{"formula": "magnesium orthogermanate (Mg2GeO4)", "sg": "#164", "case": "uniaxially strained by +0.8% along [11-20]", "xc": "PET-MAD-S 1.6+D3(BJ) (machine-learned potential)", "average volume per atom [Å³/atom]": 10.9, "experiment": "unstrained Mg2GeO4 (Fd-3m): volume = 10.01 Å³/atom (diffraction)"}
{"formula": "Ru2PtNi", "sg": "#10", "xc": "optB88-vdW", "average volume per atom [Å³/atom]": 13.7}
{"formula": "CdHgSe2", "sg": "Pmn21", "xc": "PET-MAD-S 1.6 (machine-learned potential)", "average volume per atom [Å³/atom]": 29.3}
{"formula": "Mg5HgSTe2Se3", "sg": "#8", "case": "-1.2% equibiaxial strain in (100)", "xc": "PBEsol", "average volume per atom [Å³/atom]": 27.8}
{"formula": "Ta5Ti2Ru7", "sg": "#123", "case": "+1.5% equibiaxial strain in (001)", "xc": "PET-OMat-S (machine-learned potential)", "average volume per atom [Å³/atom]": 15.8}
{"formula": "Al4PAs3", "sg": "#25", "case": "+2.25% equibiaxial strain in (001)", "xc": "r2SCAN", "average volume per atom [Å³/atom]": 22.7}
{"formula": "LiCa3MgB3N6", "sg": "#166", "xc": "PBEsol", "average volume per atom [Å³/atom]": 11.8}
{"formula": "wurtzite cadmium(II) sulfide", "sg": "#186", "case": "-1% equibiaxial strain in (10-10)", "xc": "vdW-DF-cx", "average volume per atom [Å³/atom]": 25.1, "experiment": "unstrained CdS (P63mc): volume = 25.12 Å³/atom (diffraction)"}